Calculated properties

TbMnO3 in Pnma by SCAN (remark: without LO-TO splitting) => top optical phonon 645 cm-1; vs observed: highest zone-centre phonon 644.4 cm⁻¹ (orthorhombic perovskite, single crystal, 300 K, far-infrared reflectivity)
Heusler Ni2HfAl in Fm-3m by MS2 => energy of formation -0.6 eV/atom; vs observed: formation enthalpy -232.8 kJ/mol (high-temperature direct synthesis calorimetry)
RbSc(SeO3)2 in P63mc, geometry optimized with r2SCAN by HISS => calculated band gap 6.8 eV; vs observed: optical gap 4.9 eV (298 K, UV-vis diffuse reflectance)
PdIn in Pm-3m by AM05 => energy of formation -0.5 eV/atom; vs observed: formation enthalpy -122.8 kJ/mol (powder, 320 K, liquid-tin solution calorimetry)
Mo2N in I41/amd by HSE06 => net moment 0.0 μB/atom
LaRu4P12 in Im-3 by B3LYP => volume 16 Å³/atom
CsCl-type CsBr in Pm-3m by vdW-DF3-opt2 => longitudinal speed of sound 2.63 km/s, transverse speed of sound 1.53 km/s, Debye temperature 150 K; vs observed: longitudinal speed of sound 2.491 km/s (CsCl type, single crystal, 286 K, Hill average of single-crystal constants, ultrasonic pulse), transverse speed of sound 1.408 km/s (CsCl type, single crystal, 298 K, Hill average of single-crystal constants, ultrasonic pulse), Debye temperature 130 K (CsCl type, calorimetric)
Cs2Ba3(P2O7)2 in P212121 by r²SCAN => volume 18 Å³/atom; vs observed: volume 17.60 Å³/atom (296 K, diffraction)